Simulation summary

Li<sub>2</sub>CdNb<sub>2</sub>O<sub>7</sub> (I4/mmm)
functional: WC
remark: doubtful
reciprocal of the direction-averaged inverse hole effective mass: 2.208 m_e

hcp copper, -1.6% biaxial strain parallel to (0001)
functional: DFT-PBE
electronic density of states near the Fermi level (within about 0.2 eV): 0.336 states/eV per atom
⟨v<sub>F</sub>⟩: 9.916 10⁵ m/s
strain energy per atom: 5.796 meV per atom
average in-plane stress (tensile positive): -4.779 GPa

GaScO<sub>3</sub> (Cm), at the lattice parameters of GaAlO<sub>3</sub>
functional: DFT-PBEsol
average nearest-neighbor distance ⟨d<sub>NN</sub>⟩: 1.867 Å
d<sub>avg</sub> (Sc site to first-shell neighbours): 2.024 Å

Sc<sub>2</sub>C<sub>2</sub>IBr, sheet, at the lattice parameters of Y<sub>2</sub>C<sub>2</sub>IBr
functional: DFT-PBE
electronic density of states near the Fermi level (within about 0.2 eV): 0.387 states/eV per atom

Ba<sub>4</sub>ZrSnO<sub>8</sub> (C2/m)
functional: DFT (LDA)
conduction-band effective mass: 0.49 m_e

InGaSb<sub>2</sub> (Pmmn), pressure: 8 GPa
functional: LAK
theoretical band gap: 0.00 eV
measured: Ga0.5In0.5Sb (alloy, F-43m) at ambient pressure: band gap 0.43 eV

In<sub>2</sub>AlPAs<sub>2</sub> (P3m1)
functional: PET-OMAD-S (machine-learned potential)
polycrystalline shear modulus in the Voigt-Reuss-Hill approximation: 29.42 GPa
modulus of elasticity (Hill average): 76.09 GPa
single-crystal elastic constant C11: 106.5 GPa
single-crystal elastic constant C12: 41.08 GPa
single-crystal elastic constant C13: 35.11 GPa
single-crystal elastic constant C33: 116.8 GPa

D022 TaAl3 (I4/mmm), -1% uniaxial strain along [001]
functional: EAM (force field)
remark: without LO-TO splitting
highest Γ-point phonon frequency: 275 cm⁻¹

SbI2 (I4/mmm)
functional: vdW-DF-cx
average volume per atom: 32.0 Å3/atom

InAlO3 (R3c)
functional: SevenNet-l3i5 (machine-learned potential)
bulk modulus: 167 GPa

WSSe (P-6m2)
functional: rVV10
enthalpy of formation: -0.67 eV atom⁻¹

Ba<sub>2</sub>Mn<sub>3</sub>As<sub>2</sub>O<sub>2</sub> (I-4m2)
functional: hybrid DFT (HSE06)
net spin moment: 0.55 μB/atom

TaNbO5 (Cm), -2.25% biaxial strain in the (001) plane
functional: DFT (r2SCAN)
remark: doubtful
strain energy per atom: 9.570 meV per atom

SiGe (P-3m1)
functional: GFN1-xTB (tight binding)
single-crystal elastic constant C44: 29.34 GPa

Ga3PAs2 (Imm2), -2.25% uniaxial strain along [001]
functional: GFN1-xTB (tight binding)
remark: without LO-TO splitting
highest Γ-point phonon frequency: 312 cm⁻¹

Cd<sub>3</sub>Zn<sub>3</sub>TeS<sub>2</sub>Se<sub>3</sub> (P31m)
functional: DFT (LDA)
enthalpy of formation: -0.55 eV atom⁻¹

hexagonal close-packed niobium
functional: DFT (LDA)
average volume per atom: 17.5 Å3/atom
measured: Nb (Im-3m): volume 17.98 Å³/atom (diffraction)

HfTaC<sub>2</sub> (R3m)
functional: DFT-PBE
average volume per atom: 15.1 Å3/atom

MoReSe<sub>4</sub>, sheet, under an in-plane biaxial strain of +0.5%
functional: DFT (r2SCAN)
electronic density of states near the Fermi level (within about 0.2 eV): 0.406 states/eV per atom

CdI2-type MgI2 (P-3m1), -1.6% biaxial strain in the (0001) plane
functional: GW (G0W0@PBE)
theoretical band gap: 5.19 eV

Zr<sub>3</sub>Si<sub>2</sub>O<sub>10</sub> (C2/m)
functional: DFT-PBEsol
conduction-band effective mass: 1.36 m_e

magnesium metastannate (R3m), -2% biaxial strain parallel to (0001)
functional: rev-vdW-DF2
out-of-plane strain normal to (0001): 2.192 %

6H-BTO, uniaxial [1-100] strain of -2%
functional: PET-MAD-S 1.6 (machine-learned potential)
remark: without LO-TO splitting
highest Γ-point phonon frequency: 788 cm⁻¹
measured: unstrained BaTiO3 (P4mm): highest zone-centre phonon 515 cm⁻¹ (single crystal, Raman)

4H-silicon carbide
functional: optB88-vdW
theoretical band gap: 2.37 eV
measured: band gap 3.26 eV (4H polytype)